Calculated properties

chalcopyrite CdSiAs2 in I-42d | vdW-DF2 | mean electron effective mass: 0.04 m_e
Yb2O2S in P-3m1, at 6 GPa | SG4 (remark: 4f levels left out) | computed band gap: 3.09 eV
CaTl2Se2O8 in R-3m | LAK (remark: doubtful: it includes the strain energy of another functional's geometry) | formation energy: -1.42 eV/atom
MgPbSeTe in Pmm2 | PBEsol (remark: without LO-TO splitting) | highest zone-center phonon frequency: 223 cm-1
CrPt4 in P-1 | PET-OMat-S (machine-learned potential) | bulk modulus: 210 GPa
ReSnTeS2Se in Cm | r2SCAN | lattice constant a: 12.49 Å | lattice constant b: 7.060 Å | lattice constant c: 9.135 Å | density: 6.419 g/cm³ | mean distance to the nearest neighbour: 2.482 Å | β of the conventional cell: 132.3 °
FePd4 in I4/m, 120° spiral magnetic order | PBEsol | mean distance to the nearest neighbour: 2.694 Å
BaPd2Zn in Pmmn | r²SCAN+SOC (remark: doubtful) | density of states within about 0.2 eV of the Fermi level: 0.388 states/eV per atom
GaSc2N3 in Cmcm, +1.5% isotropic strain within the (100) plane | PBEsol | volume: 12.6 Å³/atom
BaAl2ZrO6 in R-3 | PBEsol | formation energy: -3.16 eV/atom
Fe3Au5CoNi in Pm | TM (remark: doubtful: it includes the strain energy of another functional's geometry) | formation energy: 0.17 eV/atom
Ni2Co5Cu in Cmmm | LDA | bulk modulus: 254 GPa
ordered VS0.5Se1.5 in Pmn21 | PBEsol+DMFT | largest lasting moment of a d shell in the paramagnet: 0.672 μB | largest instantaneous moment of a d shell: 1.921 μB | mass enhancement of the quasiparticles: 1.629
CaSnC2O6 in R-3, +1.5% isotropic strain within the (0001) plane | PBEsol | volume: 13.1 Å³/atom
Ir4CoAl5 in P4/mmm, +2.4% biaxial strain parallel to (001), zero out-of-plane strain | PBEsol (remark: doubtful: two programs disagree under PBEsol) | energy relative to the unstrained cell: 23.49 meV/atom
NbNi5 in F-43m, at p = 3 GPa | r2SCAN | volume: 11.4 Å³/atom
Fe6PtPd in Fm-3m, uniaxially strained by +1.5% along [001] | LDA | density of states within about 0.2 eV of the Fermi level: 1.545 states/eV per atom | spin polarisation near the Fermi level: -10.46 % | largest spin moment on one atom: 2.456 μB
L12 TiPt3, uniaxially strained by -3% along [110] | LAK | computed band gap: 0.00 eV
WS2 (tungsten(IV) sulfide) in P-6m2, at p = 1 GPa | DSH | computed smallest direct gap: 2.442 eV; vs measured: WS2 (phase not stated) at ambient pressure: smallest direct gap = 2.06 eV (77 K, A exciton transition energy, exciton binding not added)
SnGe5Se5Te in P2/m | MACE-MPA-0 (machine-learned potential) | volume: 24.2 Å³/atom
Nb2MnPt9 in P4/mmm | HSE06 (remark: doubtful: it includes the strain energy of another functional's geometry) | formation energy: -0.76 eV/atom
ZrRuSi in Imm2 | r2SCAN | volume: 16.7 Å³/atom; vs measured: ZrRuSi (P-62m): volume = 15.78 Å³/atom (diffraction)
ordered Cd0.2Zn0.8O in I4/mmm, -2% isotropic strain within the (001) plane | PBEsol | energy relative to the unstrained cell: 6.346 meV/atom | mean in-plane stress, positive in tension: -4.983 GPa
Nb6MoRu in Pmmm | PET-OMat-S (machine-learned potential) | volume: 17.4 Å³/atom